Simulation summary

Within HSE06, WTiN (space group P4/nmm, no. 129) is found to have a second-order elastic constant C33 of 561.2 GPa, a second-order elastic constant C44 of 134.4 GPa, a Poisson's ratio from the Hill-averaged bulk and shear moduli of 0.285, an aggregate compressional wave velocity V_P of 6.453 km s⁻¹, a transverse wave speed c_T in a polycrystalline solid of 3.539 km s⁻¹ and an elastic Debye temperature θ_D of 516.2 K.
Within MACE-MPA-0 (machine-learned potential), ordered CdSe0.5Te0.5 (space group P3m1, no. 156) is found to have a bulk modulus K of 36 GPa.
IrSi (space group P63/mmc, no. 194) was studied in r2SCAN, where its crystal density equals 12.18 g/cm^3, its mean nearest-neighbour distance equals 2.470 Å, its length of lattice vector a equals 3.573 Å, its lattice parameter c equals 5.433 Å and its mean Si-site bond distance (CN = 6) equals 2.470 Å. Experimentally, it has a = 3.963, c = 5.126 Å (high-temperature, InNi2 type). Experimentally, IrSi (MnP type, Pnma) has a density of 13.067 g/cm³ (X-ray density).
Within PBEsol, GaAl4As5 (space group I-4m2) is found to have a calculated lowest direct bandgap of 1.341 eV.
Within LAK, ScCs2I5 (space group P4/mmm, no. 123) (-0.75% axial strain in the [001] direction) is found to have a strain energy of 0.323 meV/atom and a tension-positive uniaxial stress of -0.236 GPa.
Ca6SO2Br6 (space group P-31m, no. 162) (using the Ca6SO2Cl6 cell parameters) was studied in SevenNet-l3i5+D3(BJ) (machine-learned potential), where its second-order elastic constant C44 equals 25.01 GPa and its Poisson's ratio from the Hill-averaged bulk and shear moduli equals 0.325.
Within HSE06, double perovskite OsLa2LiO6 is found to have a maximum local spin moment of 2.140 μB. Measurements on OsLa2LiO6 (P21/c) find an ordered moment of 1.81 μB (for Os, at 3.5 K, by neutron diffraction, on a powder).
La3MgO (space group Pm-3m, no. 221) (external pressure of 1 GPa) was studied in r2SCAN, where its electronic density of states near the Fermi level (within about 0.2 eV) equals 0.713 states/eV per atom.
Within AM05, NbSn2 (space group I4/mcm) (remark: doubtful: it includes the strain energy of another functional's geometry) is found to have an energy relative to the Fddd phase of 34.84 meV/atom.
Zn6La2Ca (space group P6/mmm, no. 191) (+1.5% axial strain in the [0001] direction) was studied in HSE06, where its electronic density of states near the Fermi level (within about 0.2 eV) equals 0.559 states/eV per atom.
B6PBi3Sb2 (space group P3m1, no. 156) was studied in GAM, where its lowest zone-center optical phonon frequency (negative if imaginary) equals 47.50 cm-1.
NbPSe (space group P4/nmm) (on the lattice of UPSe) was studied in PBEsol, where its mean nearest-neighbour distance equals 2.705 Å and its mean Nb-site bond distance (CN = 9) equals 2.837 Å.
Ba4Pt2AuZn (space group P-6m2) was studied in r2SCAN+rVV10, where its volume equals 38.4 A^3/atom.
Within GW (G0W0 from r2SCAN), NbY3O7 (space group Cmcm, no. 63) (ε_biax = +2.4% in the (001) plane) is found to have a calculated lowest direct bandgap of 4.967 eV.
Within HSE06, NiCa2N2 (space group C2/m, no. 12) (+0.5% axial strain in the [010] direction) is found to have a volume of 15.2 A^3/atom. As measured, unstrained NiCa2N2 (I4/mmm) has a volume of 15.56 Å³/atom (297 K, diffraction).
Within TM, PtHf (space group Pmma, no. 51) is found to have a ΔE_f of -0.94 eV/atom. In the lab, PtHf (Cmcm) shows a formation enthalpy of -226 kJ/mol (experimental value quoted from Gachon et al.).
TiGeO4 (space group P21/c, no. 14) was studied in r2SCAN, where its length of lattice vector a equals 5.382 Å, its cell length b equals 4.495 Å, its lattice parameter c equals 5.356 Å, its crystal density equals 5.154 g/cm^3, its mean nearest-neighbour distance equals 1.898 Å and its conventional-cell β equals 113.4 deg.
InPt2 (space group P63/mmc, no. 194) (ε_biax = +2% in the (0001) plane) was studied in MACE-MPA-0 (machine-learned potential), where its strain energy equals 14.16 meV/atom and its mean in-plane stress σ_∥ (positive = tensile) equals 6.276 GPa.
Within r2SCAN, Al2CO (space group R-3m, no. 166) is found to have a ΔE_f of -1.49 eV/atom.
GeSi5 (space group P2/c, no. 13) was studied in BEEF-vdW, where its CBM effective mass equals 0.30 m_0.
Within PBEsol, La2ZrScGa4 (space group P4/mmm) is found to have an electronic density of states near the Fermi level (within about 0.2 eV) of 0.683 states/eV per atom.
Within HSE06, B4NP2As (space group P3m1, no. 156) (external pressure of 5 GPa) is found to have a calculated lowest direct bandgap of 0.650 eV.
C7H3F2As (space group P21/m, no. 11) was studied in r2SCAN+D3(BJ) (remark: doubtful), where its hole effective mass m_h* harmonically averaged over directions equals 2.825 m_0.
ZnCu2SiTe2Se2 (space group Fmm2, no. 42) (external pressure of 8 GPa) was studied in GW (G0W0 from HSE06), where its calculated lowest direct bandgap equals 1.304 eV.